First-principles data

When hexagonal FeMg6Ge2 [P-62m, No. 189] (-1.5% (11-20) biaxial strain) is calculated with BEEF-vdW, the calculated Eg is 0.0 eV.

We ran PBEsol on tetragonal FeCo5Ga2 [I4/mmm, No. 139] and found that its 589 nm reflectivity is 53.79 %, its real part of the complex refractive index at 589 nm is 2.864, its k at 589 nm is 3.140, its real part of the complex refractive index at 193 nm is 1.858 and its k at 193 nm is 2.176.

We ran PBEsol on monoclinic Hg3BiI3 [Pm, No. 6] (uniaxially strained by -4.5% along [010], zero transverse strain) and found that its elastic strain energy is 7.941 meV/atom and its uniaxial tensile stress (negative in compression) is -1.448 GPa.

In the lab, ZrCo2Sn (Fm-3m) shows a volume of 15.13 Å³/atom (diffraction). When L21 ZrCo2Sn is calculated with r2SCAN, the cell volume per atom is 15 Å³ per atom.

Experimentally, unstrained SiO2 (P42/mnm) has an optical gap of 8.75 eV (single crystal, 290 K, optical absorption threshold). We ran optB86b-vdW on monoclinic silica [P21/c, No. 14] (-2.25% (100) biaxial strain) and found that its calculated minimum vertical band gap is 5.506 eV.

When tetragonal Zn2PbSe4 [I-4, No. 82] is calculated with OFR2 (remark: doubtful: it includes the strain energy of another functional's geometry), the formation energy from the elements is -0.5 eV per atom.

We ran PBEsol on orthorhombic NbW3Mo [Fmm2, No. 42] (uniaxial strain ε = +1% along [010]) (remark: doubtful) and found that its elastic strain energy is 1.520 meV/atom.

When NiAgCuAl [Pmmm] (+3% biaxial strain in the (001) plane) is calculated with HSE06, the electronic density of states near the Fermi level (within about 0.2 eV) is 0.297 states/eV per atom and the average Fermi velocity is 8.760 10⁵ m/s.